{"formula": "Tl2As2SnS6", "sg": "P-3", "case": "+2.4% biaxial strain in the (0001) plane", "xc": "PBE", "calculated smallest direct gap [eV]": 0.913, "observed": "unstrained Tl2As2SnS6 (P-3): band gap = 1.68 eV (powder, diffuse reflectance)"}
{"formula": "HfZrSe4", "sg": "P-4m2", "xc": "PET-OMAD-S (machine-learned potential)", "volume [Å³/atom]": 23.2}
{"formula": "CaZn₂As₂", "sg": "#164", "xc": "r²SCAN", "density [g/cm³]": 5.102, "mean distance to the nearest neighbour [Å]": 2.614, "lattice constant a [Å]": 4.151, "lattice constant c [Å]": 6.996, "mean distance from the Zn site to its 4 nearest neighbours [Å]": 2.536, "observed": "density = 5.06 g/cm³ (CaAl2Si2 type, X-ray density, X-ray diffraction), a = 4.162, c = 7.01 Å (diffraction)"}
{"formula": "cubic CsPbBr3", "sg": "Pm-3m", "xc": "PBEsol", "volume [Å³/atom]": 40.7, "observed": "volume = 40.45 Å³/atom (diffraction)"}
{"formula": "B₆P (boron subphosphide)", "sg": "#166", "case": "under 1.5 GPa", "xc": "PBE", "volume [Å³/atom]": 8.7}
{"formula": "Cd₃Se₂Te", "sg": "#164", "xc": "MS2", "density of states within about 0.2 eV of the Fermi level [states/eV per atom]": 0.190}
{"formula": "ZrTi2MoSi8", "sg": "C222", "case": "-3.6% uniaxial strain along [001]", "xc": "SevenNet-0 (machine-learned potential)", "volume [Å³/atom]": 14.5}
{"formula": "CuIn₂O₄", "sg": "#227", "xc": "PBE", "net moment [μB/atom]": 0.14}
{"formula": "HfMoO₅", "sg": "#31", "case": "+2.4% uniaxial deformation along [010], cell otherwise fixed", "xc": "PBE", "hole mass (harmonic mean over directions) [m_e]": 1.666, "uniaxial stress, positive in tension [GPa]": 6.324}
{"formula": "cubic barium zirconate", "case": "(001)-plane biaxial strain: +3%, cell clamped out of plane", "xc": "PBE", "lowest optical phonon at the zone centre (negative if imaginary) [cm⁻¹]": -68.06, "mean electronic relative permittivity": 4.899, "observed": "unstrained BaZrO3 (Pm-3m): electronic permittivity = 4"}
{"formula": "HfNb₂VO₈", "sg": "#65", "case": "ε_[001] = +1.6%, uniaxial", "xc": "PBEsol", "volume [Å³/atom]": 11.5}
{"formula": "ordered Mg₁.₅Zn₀.₅SiO₄", "sg": "#166", "xc": "rigid-ion Morse (force field)", "lowest optical phonon at the zone centre (negative if imaginary) [cm⁻¹]": 169.5}
{"formula": "Si₂GeO₆", "sg": "#5", "xc": "vdW-DF2", "remark": "doubtful", "hole mass (harmonic mean over directions) [m_e]": 3.711}
{"formula": "α-gallium", "case": "biaxial ε_∥ = -4.5%, (001) plane", "xc": "r2SCAN+D3(BJ)", "density of states within about 0.2 eV of the Fermi level [states/eV per atom]": 0.206, "energy relative to the unstrained cell [meV/atom]": 36.44, "mean in-plane stress, positive in tension [GPa]": -6.909}
{"formula": "C40 tungsten disilicide", "xc": "LDA", "elastic constant C44 [GPa]": 149.4}
{"formula": "Ga₃Al₄NAs₆", "sg": "#160", "xc": "PET-OMAD-S+D3(BJ) (machine-learned potential)", "bulk modulus [GPa]": 78}
{"formula": "KRbPb2O3", "sg": "R-3m", "xc": "MACE-MPA-0 (machine-learned potential)", "remark": "without LO-TO splitting", "top optical phonon [cm-1]": 613}
{"formula": "In₆Se₇", "sg": "#11", "xc": "PBE", "lattice constant a [Å]": 9.619, "lattice constant b [Å]": 4.143, "lattice constant c [Å]": 18.07, "density [g/cm³]": 5.829, "mean distance to the nearest neighbour [Å]": 2.755, "β of the conventional cell [°]": 100.8, "observed": "a = 9.433 Å (on the paper's own axes)"}
{"formula": "AuInCl₄", "sg": "#12", "case": "under 0.5 GPa", "xc": "PBE+D3(BJ)", "mean electron mass [m_e]": 0.42}
{"formula": "Ba₂GaTaO₆", "sg": "#225", "xc": "HSEsol", "calculated band gap [eV]": 5.40}
{"formula": "HfPt₆Si₆", "sg": "#191", "case": "under 10 GPa", "xc": "PBEsol", "remark": "doubtful", "density of states within about 0.4 eV of the Fermi level [states/eV per atom]": 0.434}
{"formula": "stannite copper cadmium tin selenide", "case": "biaxial ε_∥ = -1.6%, (001) plane", "xc": "PBEsol", "lattice constant a [Å]": 5.711, "lattice constant c [Å]": 11.64, "density [g/cm³]": 5.895, "mean distance to the nearest neighbour [Å]": 2.438, "shortest distance from Cu to its first shell of neighbours [Å]": 2.382, "longest distance from Cu to its first shell of neighbours [Å]": 2.382, "observed": "unstrained Cu2CdSnSe4 (I-42m): a = 5.81 Å; unstrained Cu2CdSnSe4 (tetragonal, I-42m): density = 5.77 g/cm³"}
{"formula": "CoSbS (cobalt antimony sulfide)", "sg": "#198", "xc": "WC", "calculated smallest direct gap [eV]": 0.730, "observed": "CoSbS (Pbca): band gap = 0.62 eV (single crystal, 10 K, absorption edge in optical conductivity)"}
{"formula": "Pt3GeSi", "sg": "Cmcm", "case": "-3% biaxial strain in the (001) plane", "xc": "PBE", "mean in-plane stress, positive in tension [GPa]": -5.246}
{"formula": "Co2PtIrSi4", "sg": "Pm", "case": "on the lattice of Co2PtNiSi4", "xc": "SCAN", "density of states within about 0.2 eV of the Fermi level [states/eV per atom]": 0.289}
{"formula": "HfPtSe₄", "sg": "#10", "case": "biaxial ε_∥ = -0.8%, (100) plane", "xc": "PBE+D3(BJ)", "longest distance from Pt to its first shell of neighbours [Å]": 2.581, "strain normal to the (100) plane [%]": 0.711}
{"formula": "wurtzite indium phosphide", "xc": "LAK", "hole mass (harmonic mean over directions) [m_e]": 0.243, "shear modulus (Hill average) [GPa]": 28.91, "Young's modulus (Hill average) [GPa]": 75.72, "elastic constant C11 [GPa]": 104.4, "elastic constant C12 [GPa]": 53.63, "observed": "InP (F-43m): shear modulus = 34.3 GPa (isotropic average of measured elastic constants), Young's modulus = 86 GPa; InP (P63mc): hole mass = 0.81 m_e (nanostructure, along c, magneto-photoluminescence up to 29 T)"}
{"formula": "hcp Cu", "sg": "P63/mmc", "xc": "SevenNet-l3i5 (machine-learned potential)", "volume [Å³/atom]": 11.8, "observed": "Cu (Fm-3m): volume = 11.60 Å³/atom (diffraction)"}
{"formula": "Li₈PtO₆", "sg": "#148", "case": "under 2.5 GPa", "xc": "vdW-DF-cx", "hole mass (harmonic mean over directions) [m_e]": 2.436}
{"formula": "Fe2Co2Ni", "sg": "R3m", "case": "-4.5% biaxial strain in the (0001) plane, other dimensions held", "xc": "MEAM (force field)", "energy relative to the unstrained cell [meV/atom]": 75.39, "mean in-plane stress, positive in tension [GPa]": -26.83}
{"formula": "K3NaCr2O8", "sg": "P-3m1", "xc": "PBEsol", "calculated band gap [eV]": 2.94}
{"formula": "CoZnO₂", "sg": "#156", "xc": "LDA", "remark": "not the ground state", "volume [Å³/atom]": 11.0}